Simulation summary

## NiCu2Al4 in Cmmm
HSEsol results
theoretical band-gap energy: 0.0 eV

## Co2NiAl5 in I4mm
r2SCAN+rVV10 results
theoretical band-gap energy: 0.0 eV

## Mo₄ReS₉Te in Cm, -2.4% biaxial strain in the (001) plane
HSE03 results
theoretical band-gap energy: 0.0 eV

## nevskite (BiSe) in P3̄m1, -0.75% uniaxial strain along [1-100]
CAM-B3LYP results
theoretical band-gap energy: 0.2 eV

## CuBSSe in Cc, +0.8% biaxial strain in the (100) plane
hybrid DFT (HSE06) results
theoretical band-gap energy: 2.4 eV

## delta-UO₃
DFT (r2SCAN) results
theoretical band-gap energy: 1.8 eV
measured: band gap = 2.17 eV (experimental value quoted from Idriss)

## M-type LuTaO4 in C2/c, +2% biaxial strain in the (100) plane, other dimensions held
hybrid DFT (HSE06) results
theoretical band-gap energy: 5.7 eV

## EuCu4P3 in P4/mmm
PBEsol+SOC results
theoretical band-gap energy: 0.0 eV